At the PBEsol, at 300 K with vibrations level, zircon-type ZrSiO4 shows a vibrationally corrected PBEsol equilibrium volume at 300 K of 10.98 Å³ per atom. As measured, it has a volume of 10.93 Å³/atom (diffraction). According to r2SCAN+rVV10, Cd1 Na2 S2 in P3m1 has a K0 of 37 GPa. According to r2SCAN, In1 Sn1 Te1 in R-3m has an electronic contribution to the dielectric constant from r2SCAN of 11.92. At the HSE06 level, Ag1 Cd1 Ga1 Te3 in Cm shows a magnetic moment of 0.00 Bohr magnetons per atom. According to PBEsol+DMFT at 600 K with no U on the anions, paramagnetic, at long wavelengths, Ca1 Co1 La2 O6 in P2_1/c (double counting: following, bands: pbesol, kelvin: 600, wavelength: 633) has a long-wavelength index of refraction from dynamical mean-field theory of 2.863. According to HSE06, zinc-blende gallium(III) nitride has a HSE06 lattice thermal conductivity in the a direction at 300 K from the phonon BTE of 226.27 W/m-K, a lattice thermal conductivity along the b axis at 300 K from the Boltzmann transport equation with HSE06 of 226.27 W/m-K, a c-axis lattice thermal conductivity at 300 K from the Boltzmann transport equation with HSE06 of 226.27 W/m-K, a phonon MFP at 50% of cumulative κL at 300 K from the HSE06 Boltzmann transport equation of 285.3 nm, a direction-averaged LTC in the isotopically pure limit at 300 K (phonon BTE at the HSE06 level) of 325.67 W/m-K and a Γ_4ph/Γ_total of heat-carrying modes (300 K, BTE, HSE06) of 5.6 %. Measurements on GaN (P63mc) find a thermal conductivity of 2 W/(cm K) (single crystal, 1e+18 carriers per cm³, in the basal plane, 298 K, n-type, laser flash) and a thermal conductivity of 2 W/(cm K) (single crystal, 1e+18 carriers per cm³, along c, 298 K, n-type, laser flash). According to r2SCAN, B1 C1 Ni1 Y1 in P4/nmm has a highest Γ-point phonon frequency without LO–TO splitting of 1113 cm-1, a frequency of the lowest-lying optical mode of 123 cm-1 and an Y vibrational wavenumber (in phase with its own images) of 161.8 cm-1. According to r2SCAN, Au1 Zn2 Zr1 in Cmcm has a magnetic moment of 0.00 Bohr magnetons per atom. According to Boltzmann equation in r2SCAN, BWO in Aea2 (temperature: 300) has a r2SCAN direction-averaged lattice thermal conductivity κL at 300 K of 1.97 W/m-K, a lattice thermal conductivity along the least conductive direction at 300 K (BTE, r2SCAN) of 1.22 W/m-K, a lattice thermal conductivity anisotropy ratio κ_max/κ_min at 300 K (BTE, r2SCAN) of 1.96, an average relative linewidth ⟨Γ/ω⟩ at 300 K from the r2SCAN phonon Boltzmann equation of 4.12 % and a fraction of the phonon thermal conductivity carried by interband tunneling at 300 K (r2SCAN BTE) of 30.01 %. At the r2SCAN+rVV10 level, the (11-20) B1 Li1 Si1 surface in P6_3mc shows a specific surface energy of 1.63 J/m². According to a model fitted to full electron-phonon transport (PBEsol, on bands fitted to HSE06's), Al2 Ge1 N4 Zn1 in I-42m has an optimal orientation-averaged n-type S²σ from a model fitted to full e-ph matrix elements of 17 μW/(cm K²). At the a thermal average over PBEsol's bands (fitted to HSE06's) level, Ag1 Ba1 F1 Se1 in P4/nmm shows an electron conductivity mass m*c from the HSE06 band structure of 0.345 m₀. According to perturbation theory (r2SCAN), Cu1 I4 Na5 in I4/mmm (temperature: 300, bands: hse06, carriers: holes, doping: 19) has a high-frequency dielectric constant used as input to AMSET of 3.9. According to r2SCAN, the (100) cristobalite-type boron arsenate surface in I-4 has a specific surface energy of 0.66 J/m². According to r2SCAN, Nb3 Sc2 Si3 in Amm2 has a K0 of 147 GPa. At the r2SCAN level, O1 Ti5 in C2/c shows a ρ(300 K) for 8 nm × 8 nm wire (r2SCAN, SOC-corrected where applicable) of 132.1 micro-ohm cm, a τ_Drude (300 K, r2SCAN, SOC-corrected where applicable) of 10.5 fs, a ρph(77 K) from Ziman's formula (r2SCAN, with any SOC correction) of 14.69 micro-ohm cm, a Drude plasma frequency from r2SCAN, SOC-corrected where applicable of 2.01 eV, a relative temperature coefficient of the electron-phonon resistivity, d(ln ρ)/dT, at 300 K of 0.379 % per K and a maximum-to-minimum directional resistivity ratio from r2SCAN with any spin-orbit coupling correction of 2.78. According to r2SCAN+rVV10, Cd1 S1 Se1 Zn1 in R3m has a K0 of 65 GPa. At the r2SCAN+U with independent particles and r2SCAN+U's gap, where absorption reaches 1 per μm level, K3 O8 V3 in P-3m1 (gap: own, wavelength: 589, thickness: 500) (remark: 0.76 eV above the gap) shows a photon energy at α = 1 × 10⁴ cm⁻¹ of 2.17 eV. At the r2SCAN level, N1 Sn2 Ti6 in P-3m1 shows a formation energy of -0.77 eV/atom. At the r2SCAN level, Nb1 O1 Zr3 in Pm-3m shows a magnetic moment of 0.00 Bohr magnetons per atom. According to r2SCAN, from the Fermi surface, Ru3Si in P4/mmm has a mean intraband plasma frequency of 5.86 eV. According to PBEsol, Ca1 Rh2 in Fd-3m has a magnetic moment of 0.00 Bohr magnetons per atom. According to r2SCAN, monoclinic Cu2SiS3 has an electronic contribution to the dielectric constant from r2SCAN of 7.91. According to r2SCAN, As2 Hg1 O6 in P-31m has an electronic contribution to the dielectric constant from r2SCAN of 4.37. At the HSE06 level, sanmartinite (zinc tungstate) shows an εs of 18.2. Experiment gives it a static permittivity of 15 (microwave permittivity). According to r2SCAN+rVV10, cupric chloride in P-1 has a magnetic moment of 0.00 Bohr magnetons per atom. According to r2SCAN, Cs1 O6 Te1 V1 in Imma has an elastic shear modulus of 100 GPa and a tensile modulus of 240 GPa. At the r2SCAN level, a (010)-oriented surface of coesite (silicon dioxide) in C2/c shows a specific surface energy of 1.52 J/m². As measured, SiO2 (amorphous) has a mean surface energy of 0.27 J/m² (surface enthalpy). At the HSEsol level, Ba4In2Te2S5 in P4/mbm shows a calculated bandgap of 2.90 eV. According to PBEsol, the (110) Al1 Sc3 Zn2 surface in Cmmm has a specific surface energy of 1.62 J/m². According to HSE06, Ca4 O20 Si4 Sn1 Ti3 in P-1 has a bandgap calculated with spin–orbit coupling (SOC) of 4.95 eV. At the r2SCAN level, Co6 Fe1 Mn1 in Amm2 shows a bandwidth of hyperbolic dispersion of 0.00 eV, a CIE 1976 a,b chroma of 1, a color coordinate L* of 79.6, a CIELAB a* of 1, a CIE 1976 colour parameter b* of -1 and a minimum plasma energy over polarizations of 6.44 eV.